DFT results

α-Ti (P63/mmc), -0.8% biaxial strain in the (10-10) plane | MEAM (force field) | volume 17.5 Å³/atom; vs expt.: unstrained Ti (P63/mmc): volume 17.66 Å³/atom (diffraction)
ordered Sn0.5Ge0.5S (Cm), +1.5% (001) biaxial strain | DFT (r2SCAN) (remark: doubtful: it relaxed to a cell whose proportions differ from the given one's by over 8%) | volume 23.6 Å³/atom
ReSSe (P6_3mc), at a pressure of 3 GPa | rev-vdW-DF2 | volume 17.6 Å³/atom
Sm4Fe5Ni3 (P6_3/mmc) | DFT (PBE) | volume 16.4 Å³/atom
KInOSe (Pmm2), -2.4% [100] uniaxial strain | DFT-LDA | volume 24.3 Å³/atom
zirconium silicate (ZrSiO4) (Fmmm) | SevenNet-0 (machine-learned potential) | volume 24.6 Å³/atom; vs expt.: ZrSiO4 (I41/amd): volume 10.94 Å³/atom (diffraction)
SnGe2Te3 (P1), P1 order with 50% unlike pairs | optB88-vdW | volume 31.0 Å³/atom
cobalt aluminide (CoAl) (R-3m), -1% (0001) biaxial strain | DFT (PBE) | volume 12.8 Å³/atom
Sr2ZrTiO6 (Fm-3m) | DFT (r2SCAN) | volume 13.1 Å³/atom
ordered Mg0.5Cd0.5O (P4/mmm) | PET-OMat-S (machine-learned potential) | volume 12.0 Å³/atom
Pb2Pd (I4/mmm) | DFT-LDA | volume 22.7 Å³/atom; vs expt.: Pb2Pd (I4/mcm): volume 22.95 Å³/atom (diffraction)
ScBiO2Te (I4mm) | DFT (PBE) | volume 18.7 Å³/atom
SrCd4S5 (R-3m), at a pressure of 1.5 GPa | MACE-MPA-0 (machine-learned potential) | volume 21.6 Å³/atom
La2AuGe3Si3 (Amm2), at a pressure of 2 GPa | DFT (PBE) | volume 21.6 Å³/atom
vanadium monoselenide (VSe) (P6_3/mmc) | PET-OMat-S (machine-learned potential) | volume 17.9 Å³/atom; vs expt.: volume 16.59 Å³/atom (diffraction)
KLiTe (P4/nmm), -1.5% (001) biaxial strain | DFT (PBEsol) | volume 28.6 Å³/atom; vs expt.: unstrained KLiTe (P4/nmm): volume 30.12 Å³/atom (diffraction)